DFT results

Task: estimate the PET-OMat-S+D3(BJ) (machine-learned potential) result for cubic BiHfKO6Sr (F-43m, No. 216) (+0.75% (111) biaxial strain).
Answer: volume 15 Å^3/atom

Task: estimate the DFT-PBEsol result for cubic Nb3Sb (Pm-3n, No. 223) (+1.6% strain applied along the [001] axis).
Answer: volume 18 Å^3/atom
Experiment gives unstrained Nb3Sb (Pm-3n) a volume of 18.24 Å³/atom (diffraction).

Task: estimate the DFT-PBE result for Mo.
Answer: volume 16 Å^3/atom
As measured, it has a volume of 15.57 Å³/atom (diffraction).

Task: estimate the DFT-PBEsol result for monoclinic Hf2O8TiZr (Pm, No. 6).
Answer: volume 11 Å^3/atom

Task: estimate the PET-OMAD-S+D3(BJ) (machine-learned potential) result for Sn5MgO6 (P4mm) (+0.75% biaxial strain in the (001) plane).
Answer: volume 16 Å^3/atom

Task: estimate the rSCAN result for Na2Cd3Te4 (P-43m) (at 0.5 GPa).
Answer: volume 34 Å^3/atom

Task: estimate the MACE-MPA-0 (machine-learned potential) result for monoclinic As2CsTe7V (C2, No. 5).
Answer: volume 41 Å^3/atom

Task: estimate the GFN1-xTB (tight binding) result for HfTi3O8 (Cm) (-3.6% biaxial strain in the (001) plane).
Answer: volume 11 Å^3/atom

Task: estimate the r2SCAN+rVV10 result for rhombohedral graphite (C) (-1% (0001) biaxial strain).
Answer: volume 9 Å^3/atom
Measurements on unstrained C (R-3m) find a volume of 8.74 Å³/atom (diffraction).

Task: estimate the PET-OMat-S (machine-learned potential) result for wurtzite ZnO (P63mc).
Answer: volume 12 Å^3/atom
When it is measured, the volume is 11.80 Å³/atom (diffraction).

Task: estimate the rSCAN result for cubic Ga3InSb4 (P-43m, No. 215).
Answer: volume 30 Å^3/atom

Task: estimate the DFT-PBEsol result for Si5GeN8 (Pm) (-2.4% uniaxial strain along [010]).
Answer: volume 11 Å^3/atom